Simulation summary

1T-niobium(IV) selenide (P-3m1) | r²SCAN+D3(BJ) | theoretical band gap: 0.00 eV [observed: NbSe2 (P63/mmc): band gap 0 eV (a metal, no gap)]
Co2Fe3Mn3 (P21/m), 2 + 2 superlattice | HSE12 | theoretical band gap: 0.00 eV
RhSbTa6 (Pm-3), 1 + 1 superlattice | DFT-PBEsol | theoretical band gap: 0.00 eV
AgMoNbRu4Ti (P4/mmm), 1 + 1 superlattice | MS-PBEl | theoretical band gap: 0.00 eV
Pd3Zn (P63/mmc) | hybrid DFT (HSE06) | theoretical band gap: 0.00 eV
CsKAgF5 (Pmmm), 1 + 1 superlattice | optPBE-vdW | theoretical band gap: 0.00 eV
NbS4Ta (P-3m1), 2 + 2 superlattice | HSE06+D3(BJ) | theoretical band gap: 0.00 eV
Ag2InS4Sc (P2221), 2 + 2 superlattice | hybrid DFT (HSE06) | theoretical band gap: 2.43 eV
SeTe2, sheet, two layers, parallel, Te over Se | mTASK | theoretical band gap: 0.65 eV
Ti3Pt (Pm-3m) | hybrid DFT (HSE06) | theoretical band gap: 0.00 eV [observed: Ti3Pt (A15): band gap 0 eV (a metal, no gap)]
AlFe2Hf (Fm-3m) | TASK | theoretical band gap: 0.00 eV
CuIn (P63/mmc) | hybrid DFT (HSE06) | theoretical band gap: 0.00 eV
CuNiP4U2 (P-4m2), 1 + 1 superlattice | HISS | theoretical band gap: 0.00 eV
AuGeInSe4 (I-4) | DFT-PBEsol | theoretical band gap: 0.35 eV
VSnO4 (Cmmm), 1 + 1 superlattice | PBE0-1/3 | theoretical band gap: 4.72 eV
NiIn2 (I4/mcm) | LAK | theoretical band gap: 0.00 eV